Calculated properties

1. niobium ditelluride in #160: r2SCAN+D3(BJ) density 7.168 g/cc, average nearest-neighbor distance ⟨dNN⟩ 2.795 Å, a-axis lattice constant 3.684 Å, c 20.59 Å, average Te-site bond length (3 nearest neighbors) 2.796 Å; vs observed: NbTe2 (hexagonal): density = 7.6 g/cm³ (298 K)
2. CaYPS in #160: PET-OMat-S (machine-learned potential) B0 66 GPa
3. zinc aluminum telluride in #111: DFT-LDA average volume per atom 28.7 Å^3/atom
4. beta-arsenic telluride in #166: DFT-LDA average volume per atom 26.4 Å^3/atom; vs observed: As2Te3 (C2/m): volume = 28.45 Å³/atom (diffraction)
5. Fr₂MoOI₅ in #107, -3% uniaxial strain along [110]: PBEsol+U+SOC (remark: not the ground state) magnetic moment 0.11 μ_B/atom
6. TiPt₄Al in #65, on the lattice of TiCu4Al: r2SCAN meta-GGA density of states N(E) averaged over approximately EF ± 0.2 eV 0.521 states/eV per atom
7. HfMo3Ga2C2 in P3m1: GGA-PBEsol density of states N(E) averaged over approximately EF ± 0.2 eV 0.451 states/eV per atom, isotropic shear modulus μ (Hill approximation) 110.5 GPa, VRH Young's modulus 279.0 GPa, c11 325.4 GPa, c12 110.0 GPa, c13 149.2 GPa
8. CeMnSi in P4/nmm: GGA-PBEsol density of states N(E) averaged over approximately EF ± 0.4 eV 1.977 states/eV per atom
9. LiLuTe₂ in #164: DD-RSH-CAM computed band-gap energy 1.87 eV
10. La5In in P4/mmm: r2SCAN meta-GGA lowest zone-center optical phonon frequency (negative if imaginary) 35.55 cm-1
11. ZrIr7 in Fm-3m: MACE-MPA-0 (machine-learned potential) lowest zone-center optical phonon frequency (negative if imaginary) 72.70 cm-1
12. CaAu in #63: HSE06 hybrid DFT (remark: without LO-TO splitting) highest phonon wavenumber at q = 0 (without LO–TO splitting) 182 cm-1
13. perovskite KZnF3 in Pm-3m, +1.5% biaxial strain in the (001) plane: GGA-PBEsol (remark: without LO-TO splitting) highest phonon wavenumber at q = 0 (without LO–TO splitting) 444 cm-1; vs observed: unstrained KZnF3 (Pm-3m): highest zone-centre phonon = 408.1 cm⁻¹ (single crystal, infrared reflectivity at room temperature)
14. WSi2C3 in P3m1: WC density of states N(E) averaged over approximately EF ± 0.2 eV 0.262 states/eV per atom
15. MgHfIrGa in #216: SevenNet-l3i5 (machine-learned potential) lowest zone-center optical phonon frequency (negative if imaginary) 40.58 cm-1
16. CuAuIn₄ in #123: DFT-LDA (remark: doubtful) enthalpy of mixing ΔH_mix from the Fm-3m end members AuIn₂ and CuIn₂ -2.180 meV/atom
17. La₂PdSi₃ in #25: PET-MAD-S 1.6 (machine-learned potential) E_form -0.94 eV atom⁻¹
18. In₂BP₃ in #119: r2SCAN meta-GGA average volume per atom 20.4 Å^3/atom
19. eta-AuSn₄ in #68, -0.8% uniaxial strain along [001]: rMS-RPBEl density of states N(E) averaged over approximately EF ± 0.2 eV 0.434 states/eV per atom
20. TiRh₂In in #225, on the lattice of MgRh2In: SG4 lowest zone-center optical phonon frequency (negative if imaginary) 142.2 cm-1
21. silver aluminum sulfide in #156, +0.5% biaxial strain in the (10-10) plane: r2SCAN meta-GGA (remark: without LO-TO splitting) highest phonon wavenumber at q = 0 (without LO–TO splitting) 442 cm-1
22. ordered Hf₀.₅Zr₁.₅Zn in #99: GGA-PBEsol E_form -0.18 eV atom⁻¹
23. InAu₂Sb in #166, +2.4% uniaxial strain along [1-100]: mBEEF (remark: doubtful) energy difference ΔE with respect to the unstrained lattice 1.483 meV/atom
24. Mg₃Cu₆Al₂Ga in #12: r2SCAN meta-GGA average volume per atom 13.8 Å^3/atom